Calculated properties

We ran r2SCAN+U on Mn1 O3 Pt1 (space group R-3) and found that its modulus of rigidity (G) is 51 GPa and its elastic modulus is 140 GPa.

We ran DFT-r2SCAN on Hf1 Li2 Mg1 Nb2 O18 W3 (space group P1) and found that its modulus of rigidity (G) is 65 GPa and its elastic modulus is 162 GPa.

When Al1 Ga1 N2 (space group Pmn2_1) is calculated with r2SCAN+rVV10, the modulus of rigidity (G) is 121 GPa and the elastic modulus is 304 GPa.

We ran r2SCAN+rVV10 on Co5 Ge5 Li3 Sc1 Ti1 V3 (space group Cm) and found that its modulus of rigidity (G) is 100 GPa and its elastic modulus is 249 GPa.

We ran DFT-r2SCAN on La6Mg23Bi (space group Fm-3m) and found that its modulus of rigidity (G) is 23 GPa and its elastic modulus is 59 GPa.

We ran r2SCAN+rVV10 on P1 Sb1 (space group Pnma) and found that its modulus of rigidity (G) is 23 GPa and its elastic modulus is 56 GPa.

When Zn9Ga4Te11 (space group Pm) is calculated with r2SCAN+rVV10, the modulus of rigidity (G) is 25 GPa and the elastic modulus is 65 GPa.

When Cu3 Sn1 (space group I4/mmm) is calculated with DFT-r2SCAN, the modulus of rigidity (G) is 41 GPa and the elastic modulus is 112 GPa. In experiments on Cu3 Sn1 (Pmmn), the shear modulus is 46.7 GPa (ultrasonic pulse-echo). In experiments on Cu3 Sn1 (orthorhombic, Cmcm), the Young's modulus is 134 GPa.

We ran DFT-r2SCAN on C3 N3 Nb4 Sc2 (space group P-3m1) and found that its modulus of rigidity (G) is 190 GPa and its elastic modulus is 464 GPa.

When Cu2 Rb2 Te4 Ti1 (space group P4_2/mcm) is calculated with r2SCAN+rVV10, the modulus of rigidity (G) is 17 GPa and the elastic modulus is 42 GPa.

When Fe1 O12 Ti4 Zn3 (space group R3) is calculated with DFT-r2SCAN, the modulus of rigidity (G) is 78 GPa and the elastic modulus is 207 GPa.

When N18 Sc12 Ti5 (space group P-1) is calculated with DFT-r2SCAN, the modulus of rigidity (G) is 165 GPa and the elastic modulus is 395 GPa.

We ran r2SCAN+rVV10 on Ag2 Ge1 Te3 (space group Cc) and found that its modulus of rigidity (G) is 12 GPa and its elastic modulus is 32 GPa.

We ran r2SCAN+rVV10 on Ca4 Sn1 Te5 (space group P4/nmm) and found that its modulus of rigidity (G) is 27 GPa and its elastic modulus is 68 GPa.

We ran DFT-r2SCAN on NaCaTi2W2FeCo3As6 (space group Pm) and found that its modulus of rigidity (G) is 59 GPa and its elastic modulus is 150 GPa.

We ran r2SCAN+rVV10 on As5 Ga1 (space group Pna2_1) and found that its modulus of rigidity (G) is 19 GPa and its elastic modulus is 47 GPa.